Calculated properties

Crystal	Symmetry	System	measured	Method	Remark	Volume [Å³ per atom]
tetragonal lanthanum niobate	P-4m2, #115	-	LaNbO4 (C2/c): volume 13.95 Å³/atom (diffraction)	SevenNet-0 (machine-learned potential)	-	12.6
3R-copper aluminum oxide	-	-	volume 10.04 Å³/atom (diffraction)	PET-MAD-S 1.6 (machine-learned potential)	-	9.9
trigonal cadmium germanium nitride	P3m1, #156	-	-	DFT (LDA)	-	13.2
rhombohedral RuCo₃	R-3m, #166	-	-	DFT (PBEsol)	-	11.2
B20 ruthenium monosilicide	-	-	-	DFT (PBEsol)	-	12.9
spinel cadmium chromium sulfide	-	no spin	CdCr2S4 (Fd-3m): volume 19.05 Å³/atom (diffraction)	vdW-DF-cx	-	17.8
orthorhombic MnTa	Pmmn, #59	-	-	DFT (PBEsol)	not the ground state	14.9
orthorhombic Rh₂Sn	Pnma, #62	+1% uniaxial strain along [010]	unstrained Rh2Sn (Pnma): volume 15.94 Å³/atom (diffraction)	DFT (PBE)	-	16.2
rhombohedral Ru₂NiAg	R-3m, #166	-	-	DFT (PBEsol)	-	13.5
CaSrTi2O6	P4/mmm	at 1.5 GPa	-	rigid-ion Morse (force field)	-	11.6
tetragonal Mn₂CuZn	P4/mmm, #123	-	-	DFT (PBEsol)	-	12.6
RuBN2	P-6m2	-	-	DFT (LDA)	doubtful: it relaxed to a cell whose proportions differ from the given one's by over 8%	10.6